{"compound": "YGaSnSi", "space_group": "P4/mmm", "method": "r2SCAN", "lattice constant a [Å]": 4.312, "lattice constant c [Å]": 9.099, "density [g/cm³]": 5.995, "mean distance to the nearest neighbour [Å]": 2.896, "shortest distance from Sn to its first shell of neighbours [Å]": 3.049, "longest distance from Sn to its first shell of neighbours [Å]": 3.518}
{"compound": "KTlCdSnTe4", "space_group": "I222", "method": "r2SCAN", "formation energy [eV per atom]": -0.60}
{"compound": "Sc2InSbO6", "space_group": "R3", "method": "HSE06", "remark": "doubtful", "electron effective mass [electron masses]": 1.53}
{"compound": "MoP2 (molybdenum phosphide)", "space_group": "Cmc21", "system": "uniaxial strain ε = +0.75% along [100]", "method": "HSE06", "calculated band gap [eV]": 0.00, "measured": "unstrained MoP2 (orthorhombic Cmc21): band gap = 0 eV (metallic, no gap)"}
{"compound": "Pb2CdSn2S5", "space_group": "R-3m", "method": "r2SCAN", "hole mass (harmonic mean over directions) [m_e]": 0.225}
{"compound": "GeBiSbTe4", "space_group": "Cm", "system": "(100) in-plane biaxial strain of -1.2%", "method": "r2SCAN+rVV10", "lattice constant a [Å]": 29.18, "lattice constant b [Å]": 4.213, "lattice constant c [Å]": 7.310, "density [g/cm³]": 6.778, "mean distance to the nearest neighbour [Å]": 2.967, "shortest distance from Sb to its first shell of neighbours [Å]": 2.958}
{"compound": "La2SbSe", "space_group": "R-3m", "method": "AM05", "density of states within about 0.4 eV of the Fermi level [states/eV per atom]": 0.435}
{"compound": "YTiPd6 intermetallic", "space_group": "Pmm2", "method": "SevenNet-l3i5 (machine-learned potential)", "lowest optical phonon at the zone centre (negative if imaginary) [cm⁻¹]": 59.54}